Formula, Space group, System, Method, Remark, Result, lab value
ZnMnY2C, P4/mmm, -, PET-OMat-S (machine-learned potential), -, cell volume per atom 18.4 Å³ per atom, -
ZrHf2CN2, I4/mmm, -, PET-OMAD-S (machine-learned potential), without LO-TO splitting, top zone-centre optical mode 615 cm-1, -
AlScYN3, P3m1, -1% axial strain in the [0001] direction, HSE06, -, computed smallest direct gap 2.539 eV, -
GaY2Te, R-3m, -, MS2, -, electronic DOS in a window of about ±0.2 eV centered on the Fermi energy 0.397 states/eV per atom; mean Fermi speed 5.427 10⁵ m/s, -
Ga4C3, R-3m, "(0001) biaxial strain, ε_∥ = +1.6%, ε_⊥ = 0", HSE06, -, computed band gap 1.12 eV, -
CoLa, R-3m, -, PBEsol, -, electronic DOS in a window of about ±0.2 eV centered on the Fermi energy 1.543 states/eV per atom; mean Fermi speed 1.711 10⁵ m/s, -
orthorhombic WP, -, under biaxial strain of +1.5% in the (001) plane, vdW-DF3-opt2, -, cell volume per atom 14.8 Å³ per atom, unstrained WP (Pnma): volume 14.39 Å³/atom (diffraction)
In2CdS4, I-42m, +4.5% shear deformation between [001] and [100], PBEsol, without LO-TO splitting, top zone-centre optical mode 322 cm-1, "unstrained In2CdS4 (spinel, Fd-3m): highest zone-centre phonon 374 cm⁻¹ (76 K, A1g, Raman)"